barium zirconium tin oxide (Ba2ZrSnO6) (P4/mmm, tetragonal), +1% biaxial strain in the (001) plane by PBEsol → unit cell dimension a 4.216 Å, lattice parameter c 8.233 Å, theoretical density 6.587 g/cm³, mean NN distance 2.249 Å, shortest bond length from Sn to its first coordination sphere 2.040 Å, maximum distance from Sn to its first-shell neighbors 2.108 Å
scandium indium gallium nitride (ScInGaN3) (P3m1, trigonal) by PBE → unit cell dimension a 3.428 Å, lattice parameter c 8.355 Å, theoretical density 5.302 g/cm³, mean NN distance 2.048 Å, shortest bond length from In to its first coordination sphere 2.137 Å, maximum distance from In to its first-shell neighbors 2.192 Å
tungsten titanium molybdenum sulfide (WTiMoS6), atomically thin sheet, +1% uniaxial strain in its plane, at right angles to a shortest lattice vector by PBE → unit cell dimension a 3.219 Å, cell length b 17.03 Å, mean NN distance 2.409 Å, geometric thickness (center to center of the outermost atoms) 3.189 Å, shortest bond length from S to its first coordination sphere 2.392 Å, maximum distance from S to its first-shell neighbors 2.519 Å
Li2CdSiO4 (C2/m, monoclinic), +2.4% biaxial strain in the (001) plane by PBEsol → unit cell dimension a 9.905 Å, cell length b 2.895 Å, lattice parameter c 5.614 Å, theoretical density 4.530 g/cm³, mean NN distance 1.914 Å, shortest bond length from Si to its first coordination sphere 1.756 Å
Mn2GaO4 (Fd-3m) by PBE+U → unit cell dimension a 8.621 Å
V-Rh-Pd-Ga compound V2RhPd2Ga (P-3m1, trigonal) by PBE → unit cell dimension a 4.290 Å, lattice parameter c 11.00 Å
calcite-type nickelous carbonate by r²SCAN → unit cell dimension a 4.597 Å, lattice parameter c 14.62 Å, theoretical density 4.420 g/cm³, mean NN distance 1.445 Å, shortest bond length from C to its first coordination sphere 1.290 Å, maximum distance from C to its first-shell neighbors 1.290 Å; vs lab value: a = 4.598, c = 14.723 Å (calcite type, 299 K, X-ray diffraction), density = 4.3886 g/cm³ (calcite type, 299 K, X-ray)
KB2C6 (Amm2) by PBE (remark: doubtful) → unit cell dimension a 5.468 Å, mean bond length between the K site and its 12 nearest neighbours 3.127 Å
yttrium scandium gallium nitride (YScGaN3) (Imm2, orthorhombic), +3% biaxial strain in the (001) plane by PBEsol → unit cell dimension a 3.292 Å, cell length b 4.803 Å, lattice parameter c 9.355 Å, theoretical density 5.515 g/cm³, mean NN distance 2.220 Å, shortest bond length from Y to its first coordination sphere 2.321 Å
LaMnFeGe2 (I-4m2), +4.5% uniaxial strain along [110] by PBE (remark: doubtful) → unit cell dimension a 4.234 Å, lattice parameter c 10.38 Å, theoretical density 7.052 g/cm³, mean NN distance 2.609 Å, shortest bond length from Ge to its first coordination sphere 2.451 Å, maximum distance from Ge to its first-shell neighbors 2.451 Å
In3AsSb2 (P3m1, trigonal), +1.5% biaxial strain in the (0001) plane by PBEsol → unit cell dimension a 4.580 Å, lattice parameter c 10.95 Å, theoretical density 5.533 g/cm³, mean NN distance 2.745 Å, shortest bond length from In to its first coordination sphere 2.644 Å, maximum distance from In to its first-shell neighbors 2.832 Å
Ru3Pt (Pm-3m) by PBE → unit cell dimension a 3.840 Å, theoretical density 14.61 g/cm³, mean NN distance 2.716 Å
cadmium dichloride (CdCl2) (R-3m, rhombohedral), +2% biaxial strain in the (0001) plane by PBE+D3(BJ) → unit cell dimension a 3.935 Å, lattice parameter c 17.11 Å, theoretical density 3.981 g/cm³, mean NN distance 2.670 Å, shortest bond length from Cl to its first coordination sphere 2.670 Å, maximum distance from Cl to its first-shell neighbors 2.670 Å; vs lab value: unstrained CdCl2 (hexagonal, R-3m): a = 3.854, c = 17.46 Å, density = 4.05 g/cm³
Ru-Fe-Pt compound RuFe2Pt (P4/mmm, tetragonal), -0.8% uniaxial strain along [110] by PBEsol → unit cell dimension a 3.804 Å, lattice parameter c 3.509 Å, theoretical density 13.34 g/cm³, mean NN distance 2.588 Å, shortest bond length from Ru to its first coordination sphere 2.588 Å, maximum distance from Ru to its first-shell neighbors 2.699 Å
bismuth tantalum selenide (BiTaSe4) (P-6m2, hexagonal), +1.5% biaxial strain in the (0001) plane by PBE+D3(BJ) → unit cell dimension a 3.609 Å, lattice parameter c 13.04 Å, theoretical density 7.964 g/cm³, mean NN distance 2.759 Å, shortest bond length from Bi to its first coordination sphere 2.877 Å, maximum distance from Bi to its first-shell neighbors 2.877 Å
Nb2CoAlS2 (Pm) by PBE → unit cell dimension a 5.028 Å, cell length b 3.348 Å, lattice parameter c 5.920 Å, theoretical density 6.057 g/cm³, mean NN distance 2.349 Å, lattice parameter β (conventional cell) 112.5 degrees
Ti-Nb-Co compound TiNbCo6 (P-6m2, hexagonal) by PBEsol → unit cell dimension a 5.075 Å, mean bond length between the Nb site and its 12 nearest neighbours 2.550 Å
magnesium manganese selenide (Mg2MnSe3) (C2/m, monoclinic), -1% biaxial strain in the (100) plane by PBEsol → unit cell dimension a 6.589 Å, cell length b 11.36 Å, lattice parameter c 3.854 Å, theoretical density 4.831 g/cm³, mean NN distance 2.674 Å, shortest bond length from Mn to its first coordination sphere 2.673 Å
antifluorite dirubidium sulfide (Fm-3m, cubic) by PBEsol → unit cell dimension a 7.680 Å, theoretical density 2.976 g/cm³, mean NN distance 3.326 Å; vs lab value: a = 7.65 Å, density = 2.912 g/cm³ (C1)
Ti4Si3Ge (P2/m, monoclinic) by PBE → unit cell dimension a 4.364 Å, cell length b 3.653 Å, lattice parameter c 7.589 Å, theoretical density 4.796 g/cm³, mean NN distance 2.619 Å, lattice parameter β (conventional cell) 94.48 degrees
antifluorite dimagnesium stannide (Fm-3m, cubic) by PBEsol → unit cell dimension a 6.742 Å, theoretical density 3.627 g/cm³, mean NN distance 2.919 Å, shortest bond length from Sn to its first coordination sphere 2.919 Å, maximum distance from Sn to its first-shell neighbors 2.919 Å; vs lab value: a = 6.765 Å (300 K), density = 3.53 g/cm³ (antifluorite)
SbTiNbO6 (P-1, triclinic), +0.5% biaxial strain in the (001) plane by r²SCAN → unit cell dimension a 4.872 Å, cell length b 5.539 Å, lattice parameter c 8.616 Å, theoretical density 5.341 g/cm³, mean NN distance 1.903 Å, shortest bond length from Ti to its first coordination sphere 1.789 Å
Li2HOCl (Pnma, orthorhombic), -1.2% biaxial strain in the (001) plane by PBEsol → unit cell dimension a 9.533 Å, cell length b 5.345 Å, lattice parameter c 5.617 Å, theoretical density 1.540 g/cm³, mean NN distance 1.609 Å, shortest bond length from Li to its first coordination sphere 1.914 Å
In2Al3BN6 (P3m1, trigonal) by PBE → unit cell dimension a 3.193 Å, lattice parameter c 15.78 Å, theoretical density 4.832 g/cm³, mean NN distance 1.874 Å
gallium aluminum nitride (GaAlN2) (P3m1, trigonal), P3m1 order with 25% unlike pairs by PBEsol → unit cell dimension a 3.147 Å, lattice parameter c 10.19 Å, theoretical density 4.741 g/cm³, mean NN distance 1.911 Å
PbPS3, atomically thin sheet by PBE → unit cell dimension a 6.719 Å, mean NN distance 2.245 Å, geometric thickness (center to center of the outermost atoms) 3.423 Å, shortest bond length from S to its first coordination sphere 2.051 Å, maximum distance from S to its first-shell neighbors 2.051 Å
cesium strontium vanadium oxide (Cs2SrV4O12) (P4/mmm, tetragonal) by r²SCAN → unit cell dimension a 7.928 Å, lattice parameter c 5.629 Å, theoretical density 3.516 g/cm³, mean NN distance 1.896 Å, shortest bond length from Sr to its first coordination sphere 2.615 Å, maximum distance from Sr to its first-shell neighbors 2.615 Å; vs lab value: a = 7.918, c = 5.578 Å (diffraction)
RuCoNiSi6 (P3m1), at 15 GPa by PBE → unit cell dimension a 3.759 Å, lattice parameter c 9.416 Å, theoretical density 5.580 g/cm³, mean NN distance 2.280 Å, shortest bond length from Si to its first coordination sphere 2.229 Å, maximum distance from Si to its first-shell neighbors 2.889 Å
CaMn2As2O8 (R-3, rhombohedral) by PBE+U → unit cell dimension a 5.336 Å, lattice parameter c 19.13 Å
tin silicide (SnSi2) (I4/mmm, tetragonal), -1.5% biaxial strain in the (110) plane by PBEsol → unit cell dimension a 3.315 Å, lattice parameter c 10.02 Å, theoretical density 5.277 g/cm³, mean NN distance 2.648 Å, shortest bond length from Si to its first coordination sphere 2.493 Å, maximum distance from Si to its first-shell neighbors 2.534 Å
Sn2Si3Ge5 (I-4m2) by PBEsol → unit cell dimension a 4.071 Å, lattice parameter c 28.88 Å, theoretical density 4.753 g/cm³, mean NN distance 2.478 Å
Ca-Zn-Cu compound CaZn2Cu3 (Cmmm, orthorhombic), +3% uniaxial strain along [100] by r²SCAN → unit cell dimension a 5.381 Å, cell length b 8.773 Å, lattice parameter c 4.043 Å, theoretical density 6.290 g/cm³, mean NN distance 2.579 Å, shortest bond length from Ca to its first coordination sphere 2.968 Å